compound & symmetry & case & method & result & experimental value \\
\hline
hexagonal GdRh5 & No. 191 & - & PBEsol & V/N 16 Å³/atom & volume = 16.60 Å³/atom (diffraction) \\
W2Ag & Fmmm & +1.5% uniaxial strain along [100] & PBE & maximum first-shell bond length around tungsten 3.253 Å; mean lateral strain ε_lat -0.657 % & - \\
monoclinic Cd6Se5Te & No. 8 & +0.8% biaxial strain parallel to (100) & PBEsol & theoretical Eg^dir 0.546 eV & - \\
In3Ga2AlAsN5 & P3m1 & at 8 GPa & PBEsol & V/N 14 Å³/atom & - \\